[PBEsol] BaLa5Te8 in No. 82: atomic volume = 31.8 Å³ per atom
[r2SCAN] benitoite-type BaSi4O9: atomic volume = 12.3 Å³ per atom
[HSE06] Mg2Mo3O8 in P63mc: atomic volume = 10.9 Å³ per atom; vs expt.: volume 10.93 Å³/atom (293 K, diffraction)
[r2SCAN] LaIr2P in No. 180: atomic volume = 18.8 Å³ per atom
[r2SCAN] Sc6TcBi2 in No. 189: atomic volume = 23.4 Å³ per atom
[r2SCAN] NaCdGeAs2 in P-1: atomic volume = 24.6 Å³ per atom
[PBEsol] lanthanum beryllate in No. 15: atomic volume = 11.2 Å³ per atom
[r2SCAN] LiHfSe2 in P-3m1: atomic volume = 19.8 Å³ per atom
[r2SCAN] Y7Sc24NbO48 in R-3: atomic volume = 12.6 Å³ per atom
[r2SCAN] Ti2Co3Sn2 in No. 160: atomic volume = 15.2 Å³ per atom
[r2SCAN+rVV10] stannite Cu2ZnSiTe4: atomic volume = 26.2 Å³ per atom
[r2SCAN] C15 LaMg2 in No. 227: atomic volume = 28.3 Å³ per atom; vs expt.: volume 28.27 Å³/atom (diffraction)